Computed values

Within SevenNet-l3i5 (machine-learned potential), rhombohedral ordered Mg$_{0.4}$Zn$_{0.6}$O (R3m, No. 160) is found to have an enthalpy of formation of -1.90 eV per atom.
trigonal I6 Pb2 Sn1 (P-3m1, No. 164) was studied in DFT-LDA, where its enthalpy of formation equals -1.16 eV per atom.
PtGe2Se3 (Immm) was studied in r²SCAN (remark: doubtful: it includes the strain energy of another functional's geometry), where its enthalpy of formation equals -0.09 eV per atom.
Within DFT-LDA, Bi2MnAlO6 (P4/mmm) is found to have an enthalpy of formation of -2.02 eV per atom.
Within GGA-PBEsol, A15 Nb3Si (Pm-3n) is found to have an enthalpy of formation of -0.42 eV per atom.
Within PBE+U, RbCuFeO2 (C2/m) is found to have an enthalpy of formation of -1.14 eV per atom.
Within GGA-PBEsol, a two-dimensional structure of Ca1 Cl4 Zn1 is found to have an enthalpy of formation of -1.77 eV per atom.
Experimentally, PdAl (phase not stated) has a formation enthalpy of -180 kJ/mol. B2 PdAl (Pm-3m) was studied in GGA-PBE, where its enthalpy of formation equals -0.82 eV per atom.
Within PBE+D3(BJ), BiAsSTe2 (R3m) is found to have an enthalpy of formation of -0.18 eV per atom.
In experiments on Li1 O3 Ta1 (rhombohedral, R3c), the formation enthalpy is -1416 kJ/mol (powder, 298 K, oxide melt solution calorimetry with thermochemical cycle). rhombohedral Li1 O3 Ta1 (R-3, No. 148) (R3-ordered, unlike-pair fraction 57%) was studied in GGA-PBEsol (remark: doubtful: it includes the strain energy of another functional's geometry), where its enthalpy of formation equals -2.56 eV per atom.
orthorhombic Ge2 O8 Sn1 Zr1 (Pmm2, No. 25) was studied in DFT-LDA (remark: doubtful: it includes the strain energy of another functional's geometry), where its enthalpy of formation equals -2.29 eV per atom.
rhombohedral Al4 Ga3 P7 (R3m, No. 160) (R3m-ordered, unlike-pair fraction 14%) was studied in r²SCAN, where its enthalpy of formation equals -0.65 eV per atom.